formula & space group & case & theory & remark & result & observed \\
\hline
Cd$_3$Nb$_2$O$_8$ & C2/m & - & DFT (r2SCAN) & without LO-TO splitting & highest Γ-point phonon frequency 837 cm-1 & - \\
Nb4Se7S & P3m1 & - & r2SCAN+D3(BJ) & - & atomic volume 21.6 Å³ per atom & - \\
WMo$_3$Se$_8$ & P$\bar{6}$m2 & -0.75% axial strain in the [11$\bar{2}$0] direction & GFN1-xTB (tight binding) & doubtful: it relaxed to a cell whose proportions differ from the given one's by over 8% & theoretical direct band gap 1.176 eV & - \\
InGa$_4$AlNSb$_5$ & Cm & - & DFT (PBEsol) & - & atomic volume 26.0 Å³ per atom & - \\
Na3H2F & I4/mmm & - & DFT (r2SCAN) & - & maximum zone-centre vibrational frequency of the computational cell 920.9 cm-1 & - \\
BaAg$_2$SnS$_4$ & I222 & uniaxial ε_[010] = -3.6%, ε$_⊥$ = 0 & MACE-MPA-0 (machine-learned potential) & - & energy relative to the unstrained structure 4.582 meV per atom; uniaxial tensile stress (negative in compression) -1.671 GPa & - \\
Rb2TeCl2Br4 & I4/m & - & hybrid DFT (HSE06) & - & theoretical band gap 2.81 eV & - \\
rutile ruthenium oxide & - & biaxial ε$_∥$ = +2%, (110) plane & DFT (PBEsol) & - & theoretical band gap 0.00 eV & unstrained RuO2 (P42/mnm): band gap 0 eV (a metal, no gap) \\